Computed values

[mBEEF] AlCa2O4 [#139]: density of states N(E) averaged over approximately EF ± 0.4 eV = 0.743 states/eV per atom
[DFT-HSE06] Mg4IrPtAl2 [P-6m2], Ca substituting for Mg (next to 3 Al, 3 Ir, 4 Mg and 1 Pt), 1 in 16: density of states N(E) averaged over approximately EF ± 0.4 eV = 0.368 states/eV per atom
[DFT-PBEsol] europium dichloride (010) [#62], 6.6 Å film: conduction band minimum below the vacuum level = 2.99 eV
[HSEsol] Ca3BaSe4 (110) [#123], 6.1 Å film: IP = 4.93 eV
[HISS] AlGa3Cu4O8 [#10], silver-for-copper substitution (site 1 of 2), 1 in 8: calculated largest eigenvalue gap in the neighborhood of the Fermi level = 3.536 eV, calculated gap between the highest occupied and lowest unoccupied levels = 3.536 eV
[GAM] Au2BaGeTe4 [#23], tin-for-germanium substitution, 1 in 4: calculated largest eigenvalue gap in the neighborhood of the Fermi level = 0.385 eV, calculated gap between the highest occupied and lowest unoccupied levels = 0.089 eV
[DFT (LDA)] ZrHfS2Se2 [#11], ultrathin sheet, 1 layer: conduction band minimum below the vacuum level = 5.46 eV
[DFT-r2SCAN] Au5SiSb [#123], neutral nitrogen at an interstitial site, 28-atom cell: density of states N(E) averaged over approximately EF ± 0.4 eV = 0.283 states/eV per atom
[WC] SnPb2Se2Te [#164], neutral missing lead atom, 24-atom cell, from the pure elements (remark: doubtful: it includes the strain energy of another functional's geometry): E_f = 1.53 eV
[DFT-HSE06] Zn3BeSe4 (11-20) [#160], 3.9 Å film: IP = 6.60 eV
[PET-OMat-S (machine-learned potential)] SrCuSn2 [Cmcm], (001) surface, 6.8 Å film: specific surface energy = 0.65 J/m2
[TM] gamma-iron disilicide: V/N = 12.6 A^3/atom [measured: FeSi2 (P4/mmm): volume 12.47 Å³/atom (diffraction)]
[r2SCAN+D3(BJ)] Pd4CaP2 (001) [#136], 5.5 Å film: specific surface energy = 1.63 J/m2
[DFT-r2SCAN] NiIrY2 (110) [#225], 4.8 Å film: specific surface energy = 1.18 J/m2
[DFT-PBEsol] Zr5AgIn3 [P63/mcm], neutral In-on-Ag antisite, 36-atom cell, from the pure elements: E_f = -0.72 eV
[DFT-r2SCAN] Cu2CdIn2Se5 [Cm], (010) surface, 6.2 Å film: nearest-neighbor distance averaged over all atoms = 2.439 Å, slab thickness between the outermost nuclei = 4.727 Å, minimum interatomic distance = 2.337 Å
[DFT-PBEsol] HgNa3F6 [#146], neutral missing sodium atom (site 1 of 3), 30-atom cell, from the pure elements: E_f = 5.60 eV
[PET-OMat-S+D3(BJ) (machine-learned potential)] CoLaH6 [#166], barium-for-lanthanum substitution, 1 in 4: substitution energy = 2.10 eV
[BEEF-vdW] LuAlO3 [Imma], Pb substituting for Al, 1 in 8: net μ_spin per cell = 1 μB, largest single-site spin moment (m_max) = 0.289 μB
[DFT-r2SCAN] Hf3Nb3SnSi [R-3]: density of states N(E) averaged over approximately EF ± 0.4 eV = 0.897 states/eV per atom, Hf3Nb3Si2–Hf3Nb3Sn2 mixing energy (R-3 endmembers as reference) = 18.25 meV per atom
[PET-OMat-S (machine-learned potential)] Co3Ni8 [C2/m]: V/N = 10.8 A^3/atom
[DFT-r2SCAN] Al4Ir5W (110) [#123], 4.1 Å film: density of states N(E) averaged over approximately EF ± 0.2 eV = 0.763 states/eV per atom
[PBEsol+D3(BJ)] Ga2In2PAs3 [#6], neutral fluorine at an interstitial site, 32-atom cell, from the pure elements (remark: doubtful: it includes the strain energy of another functional's geometry): E_f = -2.25 eV
[DFT (LDA)] pyrite-type SiN2, molybdenum-for-silicon substitution, 1 in 16: net μ_spin per cell = 2 μB, largest single-site spin moment (m_max) = 1.583 μB